Simulation summary

Mg<sub>4</sub>GeBr<sub>4</sub> (P-43m) by DFT (r2SCAN) -> conduction-band effective mass 0.15 m0
common salt by MS2 -> hole eff. mass (directional harmonic avg.) 1.346 m0
rutile-type iridium(IV) oxide, -2% axial strain in the [001] direction by PET-OMAD-S (machine-learned potential) (remark: without LO-TO splitting) -> maximum zone-center phonon frequency (no LO-TO splitting) 776 cm⁻¹; vs observed: unstrained IrO2 (rutile, P42/mnm): highest zone-centre phonon = 752 cm⁻¹ (A1g, highest of Raman-active modes only, Raman scattering)
In<sub>2</sub>GaAl<sub>2</sub>Sb<sub>5</sub> (Imm2) by DFT-PBEsol -> average volume per atom 31 Å³ per atom
InAlAsSb (Pmm2), at 2 GPa by DFT-PBE -> average volume per atom 23 Å³ per atom
wurtzite AlAs (P63mc) by PBE+D3(BJ) -> average volume per atom 23 Å³ per atom; vs observed: AlAs (F-43m): volume = 22.67 Å³/atom (diffraction)
IrAu<sub>3</sub>N (Pm-3m) by revPBE -> electronic density of states near the Fermi level (within about 0.2 eV) 0.824 states/eV per atom
RuSi (P63/mmc), started as NiAs type by rSCAN (remark: doubtful: it includes the strain energy of another functional's geometry) -> relative energy E<sub>rel</sub> (reference: P213 structure) 248.8 meV atom⁻¹